{"compound": "antifluorite Mg2C", "method": "r2SCAN meta-GGA", "volume per atom [Å^3/atom]": 13.3}
{"compound": "gamma-Fe", "method": "r2SCAN meta-GGA", "volume per atom [Å^3/atom]": 12.1, "experiment": "volume 11.58 Å³/atom (diffraction)"}